Simulation summary

SevenNet-0 (machine-learned potential) predicts that LiYPdPb (F-43m) has a longitudinal speed of sound in a polycrystal of 3.382 km/s, a transverse speed of sound in a polycrystal of 1.392 km/s and an elastic Debye temperature of 172.5 K. PBEsol gives V2Pd2C (R-3m) a volume of 12.1 Å³ per atom. r²SCAN gives Mg<sub>4</sub>ZnS<sub>2</sub>Se<sub>3</sub> (Imm2) a mean electronic relative permittivity of 4.389 and a long-wavelength refractive index (mean over directions) of 2.095. LDA predicts that V<sub>2</sub>Os (P-3m1) (on the lattice of Nb2Os) has a density of states within about 0.2 eV of the Fermi level of 0.745 states/eV per atom. AM05 predicts that eta-Mn<sub>3</sub>N<sub>2</sub> (+3% biaxial strain in the (001) plane) has a density of states within about 0.4 eV of the Fermi level of 0.465 states/eV per atom and a largest spin moment on one atom of 3.325 μB. As measured, unstrained Mn3N2 (I4/mmm) has an ordered moment of 3.4 μB (for Mn, 11 K, neutron powder diffraction). r²SCAN gives KLiPdF<sub>6</sub> (P312) a lowest optical phonon at the zone centre (negative if imaginary) of 89.54 cm⁻¹, a mean electronic relative permittivity of 2.244, a long-wavelength refractive index (mean over directions) of 1.498 and a birefringence (extraordinary less ordinary index) of -0.072. r2SCAN+D3(BJ) predicts that HfSn<sub>3</sub>S<sub>6</sub>Te<sub>2</sub> (P3m1) has a density of 5.447 g/cm³, a mean distance to the nearest neighbour of 2.630 Å, a lattice constant a of 3.741 Å, a lattice constant c of 24.70 Å and a mean distance from the Hf site to its 3 nearest neighbours of 2.523 Å. r2SCANh gives Sc2CS (R3m) (+1% biaxial strain in the (0001) plane) a calculated smallest direct gap of 1.491 eV.